Simulation summary

1. cotunnite-type CaF2, neutral fluorine vacancy (V(F)) (3-fold site), supercell of 24 atoms: PW91 M_tot per cell 1 μB, maximum atom-resolved spin moment 0.202 μB
2. monoclinic NiRuSi4(100) surface (space group C2/m), d_slab = 6.3 Å: DFT (PBE) average nearest-neighbor distance ⟨dNN⟩ 2.351 Å, film thickness t from the outermost nuclear positions 4.532 Å, shortest interatomic distance d_min 2.319 Å
3. WN, (11-20)-cut slab, thickness ≈ 7 Å: DFT (PBE) work function Φ 4.5 eV
4. zinc-blende CdS (space group F-43m): RPBE bulk elastic modulus 48 GPa [experiment: CdS (P63mc): bulk modulus = 61.5 GPa]
5. Al2TeS, sheet: DFT (PBEsol) (remark: doubtful) electron affinity (EA) 3.9 eV
6. 2H-ZnSe: WC theoretical electronic band gap 1.3 eV [experiment: band gap = 2.8 eV (wurtzite)]
7. CaCdF4 (space group P4/mmm), (101) surface, 9.5 Å film: PBE0@PBE theoretical minimum vertical band gap 7.113 eV
8. CrP, (001) film, about 9 Å thick: DFT (PBE) (remark: doubtful) cell length a 3.063 Å, b-axis lattice constant 5.331 Å, average nearest-neighbor distance ⟨dNN⟩ 2.300 Å, out-of-plane distance between the outermost atoms 8.106 Å
9. MoSi4C5 (space group P3m1): r2SCAN meta-GGA (remark: doubtful: the average over energy may be far from the value at the Fermi level itself, and can even change the other way) density of states within about 0.4 eV of the Fermi energy 0.198 states/eV per atom
10. zinc-blende GaP(110) surface, d_slab = 7.7 Å: rSCAN valence band maximum below the vacuum level 5.7 eV [experiment: ionisation energy = 6.01 eV ((110) face)]
11. TaAsP, (100)-cut slab, around 12 Å in thickness, indices relative to the ordered structure's axes, outermost As exchanged for Si: DFT (PBEsol) work function Φ 4.5 eV
12. cubic GaRuZrMg (space group F-43m), scandium at the zirconium position (Sc(Zr)), 1/8 substitution: DFT (PBEsol) density of states within about 0.4 eV of the Fermi energy 0.585 states/eV per atom